First-principles data

formula; space group; case; theory; remark; result; measured
Cs2CaI4; I4/mmm; -; DFT (PBEsol); without LO-TO splitting; highest zone-center phonon frequency 194 cm⁻¹; -
delafossite AgAlO2; R-3m; ruthenium-for-silver substitution (Ru_Ag), on 1 of 7 sublattice sites; MS0; doubtful: differences from other cells or methods may come from unequal k-meshes, smearings or other settings; largest spin moment on one atom 2.234 μB; -
La5Al2Sn; I4/mcm; neutral antisite aluminum on the tin sublattice (Al_Sn), 32-atom supercell; HISS; -; density of states within about 0.4 eV of the Fermi level 0.757 states/eV per atom; -
Ca2Rh; I4/mcm; -; r2SCAN meta-GGA; -; volume 25.7 Å³ per atom; -
Nb3Ru; P4/mmm; neutral Nb vacancy (next to 4 Nb and 4 Ru), 32-atom cell, Ru-rich; r2SCAN meta-GGA; -; formation energy 3.41 eV; -
Ca3AuAl3Ge2; P31m; -; HSEsol; -; density of states within about 0.4 eV of the Fermi level 0.144 states/eV per atom; -
Au3InBi2; C2/m; zinc-for-indium substitution (Zn_In), on 1 of 6 sublattice sites; optB88-vdW; doubtful; density of states within about 0.4 eV of the Fermi level 0.325 states/eV per atom; -
KIrSe2; R-3m; -; PBEsol0; -; computed band gap 2.58 eV; -
In2Ga3Al2N7; Cm; -; LC-ωPBE; -; "computed widest gap near the Fermi level 7.597 eV; computed gap between filled and empty levels 7.597 eV"; -
LaAuGaAl2; Imm2; -; r2SCAN meta-GGA; -; volume 20.7 Å³ per atom; -
Ag3In5Sn; Cm; neutral indium vacancy (V_In) (site 2 of 5), 27-atom supercell; r²SCAN+SOC; -; density of states within about 0.4 eV of the Fermi level 0.398 states/eV per atom; -
(100) Sc2Co2Zn surface; Immm; 5.9 Å thick film; DFT (PBEsol); -; density of states within about 0.2 eV of the Fermi level 0.890 states/eV per atom; -
Hf2Sn3S9Se; Cm; sheet, thickness of 2 layers; r²SCAN+D3(BJ); -; ionization potential 6.57 eV; -
WPdAu3; Cm; -; PBEsol+DMFT; -; "largest lasting moment of a d shell in the paramagnet 0.026 μB; largest instantaneous moment of a d shell 0.752 μB; mass enhancement of the quasiparticles 1.006"; -
SrLaRh2N2; P-4m2; neutral nitrogen vacancy (V_N), 24-atom cell, μi = μi(pure element); r²SCAN+D3(BJ)-ATM+SOC; doubtful; formation energy 3.16 eV; -
C11b Cr2Al; I4/mmm; nickel-for-aluminum substitution (Ni_Al), Ni doping level: 20%; vdW-DF-cx; -; density of states within about 0.4 eV of the Fermi level 0.900 states/eV per atom; -
Li2TiN2; P-3m1; (11-20) surface, 9.1 Å film; HSE12s; -; computed band gap 2.68 eV; -
Mg3Pd12Al; P4/mmm; neutral magnesium vacancy (V_Mg) (site 1 of 2), 32-atom supercell; DFT (PBEsol); -; density of states within about 0.4 eV of the Fermi level 0.855 states/eV per atom; -
cubic Laves phase NbCo2; -; -; optB88-vdW; -; density of states within about 0.4 eV of the Fermi level 1.547 states/eV per atom; -
Ba2LaRuO6; R-3; -; r²SCAN+D3(BJ); not the ground state; largest spin moment on one atom 1.820 μB; Ba2LaRuO6 (P-1): ordered moment = 1.96 μB (powder, for Ru, neutron diffraction)
TaW3S7Se; Cm; antimony-for-sulfur substitution (Sb_S) (site 2 of 7), on 1 of 14 sublattice sites; rVV10; -; density of states within about 0.4 eV of the Fermi level 0.427 states/eV per atom; -
Zr2AgIn; P4/mmm; neutral zirconium vacancy (V_Zr), 32-atom cell, μi = μi(pure element); r2SCAN meta-GGA; -; formation energy 1.76 eV; -
(110) MgMo4Ir5 surface; P4/mmm; 5.9 Å thick film; HSE03; -; work function 4.65 eV; -
(110) LiBi3O4At2 surface; Amm2; 4.0 Å thick film; r2SCAN meta-GGA; -; electron affinity 3.06 eV; -